With TPSS, we obtain for monoclinic ordered Mg0.5Hg0.5S (Cm) (remark: doubtful: it includes the strain energy of another functional's geometry) a formation energy from the elements of -0.8 eV atom⁻¹.
Calculations on cubic Mg6WO8 (Fm-3m) with r2SCAN-L yield a V/N of 10 Å³/atom.
With LDA+U, we obtain for monoclinic MgV2P2O10 (C2/m) a magnetic moment of 0.1 μ_B/atom.
Calculations on Mg3HgZn3S7 (R3m) with PET-OMat-S (machine-learned potential) yield a formation energy from the elements of -1.0 eV atom⁻¹.
With DFT-r2SCAN, we obtain for orthorhombic HfTiCu (Cmmm) an average DOS within approximately ±0.2 eV of the Fermi level of 0.485 states/eV per atom, a Voigt–Reuss–Hill shear modulus of 58.27 GPa, an aggregate Young's modulus Y (VRH) of 151.8 GPa, a Hill-averaged Poisson ratio of 0.302, a longitudinal sound speed in the polycrystalline material of 4.660 km s⁻¹ and a vt (polycrystal) of 2.479 km s⁻¹.
Calculations on monoclinic ordered Y2Sn2.5Ge0.5 (C2/m) with PET-MAD-S 1.6 (machine-learned potential) yield a V/N of 26 Å³/atom.
Calculations on tetragonal MoCuAl2 (P4/mmm) (-1.2% biaxial strain in the (100) plane) with DFT-r2SCAN yield a lattice parameter c of 3.464 Å, a density of 6.433 g/cm3, a mean nearest-neighbor separation of 2.621 Å, a min. Mo–1NN distance of 2.621 Å, a distance from Mo to its farthest first-shell neighbor of 2.821 Å and a lattice strain perpendicular to the (100) planes of 1.482 %.
Calculations on Ti3WAl2 (P4/mmm) with DFT-HSE06 (remark: doubtful: it includes the strain energy of another functional's geometry) yield a formation energy from the elements of -0.3 eV atom⁻¹.
With DFT-r2SCAN, we obtain for orthorhombic Bi2Se3 (Pnma) (+2.25% shear strain between [010] and [001]) a conduction-band effective mass of 0.30 mₑ. In experiments on unstrained Bi2Se3 (R-3m), the electron mass is 0.155 m_e.
With DFT-PBEsol, we obtain for monoclinic LuS2 (P21/c) a density of 7.227 g/cm3, a mean nearest-neighbor separation of 2.522 Å, a unit cell dimension a of 7.682 Å, a unit cell dimension b of 3.760 Å, a lattice parameter c of 7.607 Å and a conventional-cell β of 90.03 deg.
With DFT-r2SCAN, we obtain for rhombohedral NiAg2Cu4 (R3m) (at 5 GPa) a calculated bandgap of 0.0 eV.
With DFT-PBEsol, we obtain for Ti3Ir2NiAl2Si (Amm2) a V/N of 14 Å³/atom.
With DFT-r2SCAN, we obtain for rhombohedral MgCd3TeSe3 (R3m) a formation energy from the elements of -0.9 eV atom⁻¹.
With DFT-r2SCAN, we obtain for tetragonal ordered Hf0.75Zr0.25Fe (P4/mmm) a unit cell dimension a of 3.125 Å, a lattice parameter c of 12.51 Å, a density of 11.55 g/cm3, a mean nearest-neighbor separation of 2.702 Å, a min. Zr–1NN distance of 2.725 Å and a distance from Zr to its farthest first-shell neighbor of 2.725 Å.
Calculations on monoclinic MnFe2Co3 (C2/m) with DFT-HSE06 yield an average DOS within approximately ±0.2 eV of the Fermi level of 0.267 states/eV per atom, an electron spin polarization in an energy window around EF of -31.82 % and a highest spin magnetic moment among all atomic sites of 3.488 μ_B.
With r2SCAN+D3(BJ), we obtain for C6H5FN2 (P-1) (at 6 GPa) a unit cell dimension a of 5.458 Å, a unit cell dimension b of 6.359 Å, a lattice parameter c of 7.516 Å, a density of 1.857 g/cm3, a mean nearest-neighbor separation of 1.125 Å and a min. N–1NN distance of 1.150 Å.
With DFT-PBEsol, we obtain for Nb2Mn3Mo (R-3m) (remark: without LO-TO splitting) a highest Γ-point phonon frequency of 361 cm⁻¹.
With PET-MAD-S 1.6 (machine-learned potential), we obtain for Cd3In2Al (Cmmm) (-3.6% biaxial strain in the (001) plane) a V/N of 22 Å³/atom.
With HISS, we obtain for trigonal IrNi4Ag (P3m1) an average DOS within approximately ±0.2 eV of the Fermi level of 0.316 states/eV per atom, an electron spin polarization in an energy window around EF of -27.09 % and a highest spin magnetic moment among all atomic sites of 1.275 μ_B.
Calculations on rhombohedral RuTi2NbN4 (R3m) with DFT-PBEsol yield a V/N of 10 Å³/atom.
With DFT-r2SCAN, we obtain for orthorhombic Ni4B3 (Pnma) (at 6 GPa) a unit cell dimension a of 11.76 Å, a unit cell dimension b of 2.960 Å, a lattice parameter c of 6.470 Å, a density of 7.880 g/cm3, a mean nearest-neighbor separation of 1.974 Å and a min. Ni–1NN distance of 1.994 Å. Experiment gives Ni4B3 (Pnma) a = 11.954, b = 2.982, c = 6.568 Å (diffraction, on the paper's own axes). Experiment gives Ni4B3 (o-Ni4B3, orthorhombic, Pnma) at ambient pressure a density of 7.55 g/cm³.
With MACE-MPA-0 (machine-learned potential), we obtain for monoclinic BeMgHgSe3 (Cm) (remark: without LO-TO splitting) a highest Γ-point phonon frequency of 469 cm⁻¹.
With DFT-r2SCAN, we obtain for BaPd (Pnma) (remark: doubtful: it includes the strain energy of another functional's geometry) a formation energy from the elements of -0.6 eV atom⁻¹.
With DFT-PBEsol, we obtain for monoclinic Cs4Rb4ZnHgBi4 (C2/m) (at 1.5 GPa) a V/N of 46 Å³/atom.
With r2SCAN+D3(BJ), we obtain for HT-CuCN (R3m) (on the lattice of AgCN) a conduction-band effective mass of 0.71 mₑ.
With EAM (force field), we obtain for monoclinic ZrPtNi3Pd (Cm) (Cm order with 42% unlike pairs) a vt (polycrystal) of 1.706 km s⁻¹ and a θD from elastic constants of 239.7 K.
With DFT-PBEsol, we obtain for W3MoO12 (I4mm) (+2.4% uniaxial strain along [100]) (remark: doubtful: two programs disagree under PBEsol) an optical reflectance for 589 nm light of 23.40 %, a refractive index n (λ = 589 nm) of 2.770 and a k at 589 nm of 0.501.
Calculations on rhombohedral In2Al5As4Sb3 (R3m) (-0.75% uniaxial strain along [0001]) with DFT-r2SCAN yield a unit cell dimension a of 4.253 Å, a lattice parameter c of 72.50 Å, a density of 4.517 g/cm3, a mean nearest-neighbor separation of 2.535 Å, a min. Sb–1NN distance of 2.628 Å and a distance from Sb to its farthest first-shell neighbor of 2.797 Å.
With DFT-r2SCAN, we obtain for monoclinic Ga2Si2S5O (Cm) a conduction-band effective mass of 0.55 mₑ.
Calculations on GeSbTe3 (R3m) (+3% biaxial strain in the (0001) plane) with r2SCAN+rVV10 yield an average DOS within approximately ±0.2 eV of the Fermi level of 0.642 states/eV per atom and a mean in-plane stress (negative in compression) of 1.929 GPa.
With N12-SX, we obtain for monoclinic CsAlSe3 (Cc) a calculated bandgap of 2.9 eV.
Calculations on hexagonal PtTe (P63/mmc) with DFT (LDA) yield an average DOS within approximately ±0.2 eV of the Fermi level of 0.558 states/eV per atom and a Fermi-surface average of vF of 6.578 10⁵ m/s.